{"formula": "Hf2ZrGa3Al6", "sg": "Fmmm", "case": "at 4 GPa", "xc": "r2SCAN meta-GGA", "longest distance from Al to its first shell of neighbours [Å]": 2.954, "change in volume [%]": -3.239}
{"formula": "Cd3SSeTe", "sg": "Imm2", "xc": "r2SCAN meta-GGA", "volume [Å³/atom]": 29.6}
{"formula": "AuBa2P", "sg": "Fm-3m", "xc": "DFT (PBEsol)", "remark": "without LO-TO splitting", "highest zone-center phonon [cm-1]": 145}
{"formula": "platinous sulfide", "sg": "P4_2/m", "xc": "HSE06 hybrid DFT", "remark": "without LO-TO splitting", "highest zone-center phonon [cm-1]": 451}
{"formula": "PdAu", "sg": "Pmmn", "case": "in the AuCu lattice", "xc": "HSE06 hybrid DFT", "density of states within about 0.2 eV of the Fermi level [states/eV per atom]": 0.356, "mean Fermi velocity [10⁵ m/s]": 7.846}
{"formula": "Al5Nb3", "sg": "Fmm2", "xc": "r2SCAN meta-GGA", "density [g/cm³]": 5.155, "mean distance to the nearest neighbour [Å]": 2.774, "lattice constant a [Å]": 6.056, "lattice constant b [Å]": 7.343, "lattice constant c [Å]": 11.99, "mean distance from the Nb site to its 12 nearest neighbours [Å]": 2.884}
{"formula": "kotulskite (PdTe)", "sg": "P63/mmc", "case": "-2.25% uniaxial strain along [0001]", "xc": "r2SCAN meta-GGA", "density of states within about 0.2 eV of the Fermi level [states/eV per atom]": 0.507, "mean Fermi velocity [10⁵ m/s]": 5.904, "energy relative to the unstrained cell [meV/atom]": 3.503, "uniaxial stress, positive in tension [GPa]": -2.428}
{"formula": "Ca2PdCu", "sg": "Fm-3m", "xc": "r2SCAN meta-GGA", "calculated band gap [eV]": 0.00}
{"formula": "YBaB2O6", "sg": "R-3", "case": "in the BaScB2O6 lattice", "xc": "DFT (PBEsol)", "mean distance to the nearest neighbour [Å]": 1.568, "mean distance from the Y site to its 6 nearest neighbours [Å]": 2.192}
{"formula": "CoFeTiSi", "sg": "F-43m", "case": "+1.5% (001) biaxial strain", "xc": "DFT (PBEsol)", "magnetic moment [μB/atom]": 0.25, "observed": "unstrained CoFeTiSi (F-43m): saturation moment per atom = 0.3108 μB (magnetometry)"}
{"formula": "YCaSeS", "sg": "R3m", "case": "[0001]–[1-100] shear strain: +3.6%", "xc": "DFT (PBEsol)", "remark": "without LO-TO splitting", "highest zone-center phonon [cm-1]": 301}
{"formula": "GaBa5", "sg": "P4/mmm", "xc": "r2SCAN meta-GGA", "lattice constant a [Å]": 4.226, "lattice constant c [Å]": 18.39, "density [g/cm³]": 3.824, "mean distance to the nearest neighbour [Å]": 3.871, "mean distance from Ga to its 8 nearest neighbours [Å]": 3.516}
{"formula": "LuAgZn2", "sg": "Fm-3m", "xc": "r²SCAN+SOC", "volume [Å³/atom]": 17.4}
{"formula": "CoNi2Cs2S4", "sg": "Fmmm", "xc": "LDA+U", "magnetic moment [μB/atom]": 0.11}
{"formula": "NaGeSb", "sg": "R3m", "xc": "vdW-DF", "remark": "doubtful: the gap is so narrow that the bands may be crossed or inverted", "calculated band gap [eV]": 0.06}
{"formula": "CuNi2Co", "sg": "P4/mmm", "case": "in the CoPt2Cu lattice", "xc": "optPBE-vdW", "density of states within about 0.2 eV of the Fermi level [states/eV per atom]": 1.144, "mean Fermi velocity [10⁵ m/s]": 2.634, "spin polarisation near the Fermi level [%]": -68.60, "largest spin moment on one atom [μB]": 1.883}
{"formula": "CuPt2B", "sg": "P-3m1", "case": "in the Pt2AgB lattice", "xc": "r2SCAN meta-GGA", "density of states within about 0.2 eV of the Fermi level [states/eV per atom]": 0.255, "mean Fermi velocity [10⁵ m/s]": 6.778, "Drude plasma energy (mean over directions) [eV]": 5.057, "Drude plasma energy (in the basal plane) [eV]": 4.701, "Drude plasma energy (along c) [eV]": 5.702, "resistivity times mean free path, ρλ (mean over directions) [10⁻¹⁶ Ω m²]": 14.95}
{"formula": "C3S", "sg": "P-43m", "xc": "HSE06 hybrid DFT", "electron effective mass [m_e]": 0.44}
{"formula": "AuAg3La2Si4", "sg": "C222", "xc": "DFT (PBEsol)", "density of states within about 0.2 eV of the Fermi level [states/eV per atom]": 0.250}
{"formula": "Ta3ZrSi4Te4", "sg": "I4mm", "xc": "vdW-DF-C09", "density of states within about 0.4 eV of the Fermi level [states/eV per atom]": 0.385}
{"formula": "IrO2", "sg": "P42/mnm", "case": "+2% uniaxial strain along [110], other dimensions held", "xc": "mBEEF", "density of states within about 0.2 eV of the Fermi level [states/eV per atom]": 0.497, "energy relative to the unstrained cell [meV/atom]": 6.160, "uniaxial stress, positive in tension [GPa]": 9.700}
{"formula": "AlGaVTi", "sg": "Pmmm", "xc": "MACE-MPA-0 (machine-learned potential)", "remark": "without LO-TO splitting", "highest zone-center phonon [cm-1]": 300}
{"formula": "Al6P3AsSb2", "sg": "P3m1", "case": "+0.5% uniaxial strain along [0001]", "xc": "LC-ωPBE", "calculated smallest direct gap [eV]": 5.406}
{"formula": "Na3LuBr6", "sg": "R3", "xc": "DFT (PBEsol)", "electron effective mass [m_e]": 0.32}
{"formula": "PbAl2Fe3", "sg": "P-6m2", "xc": "r2SCAN meta-GGA", "density of states within about 0.2 eV of the Fermi level [states/eV per atom]": 0.466, "spin polarisation near the Fermi level [%]": -23.98, "largest spin moment on one atom [μB]": 2.288}
{"formula": "AgCu3Si2Se6", "sg": "P1", "xc": "HSE06 hybrid DFT", "mean distance from Ag to its 4 nearest neighbours [Å]": 2.644}
{"formula": "K2Li4BiAs", "sg": "Pmm2", "xc": "DFT (PBEsol)", "electron effective mass [m_e]": 0.14}
{"formula": "Pb2AgLiI6", "sg": "R3", "case": "4 GPa", "xc": "HSE06 hybrid DFT", "calculated smallest direct gap [eV]": 3.345}
{"formula": "AlInS3", "sg": "Cmc2_1", "xc": "rVV10", "shear modulus (Hill average) [GPa]": 16.55, "Young's modulus (Hill average) [GPa]": 43.57, "Poisson's ratio (Hill average)": 0.317}
{"formula": "PtPdCa2H8", "sg": "C2/m", "xc": "r2SCAN meta-GGA", "formation energy [eV/atom]": -0.48}
{"formula": "Cu2Sb", "sg": "P4/nmm", "xc": "HSE06 hybrid DFT", "calculated band gap [eV]": 0.00, "observed": "band gap = 0 eV (a metal, no gap)"}
{"formula": "ZrTiGe", "sg": "P4/nmm", "xc": "DFT (PBEsol)", "resistivity at 300 K [μΩ cm]": 40.8}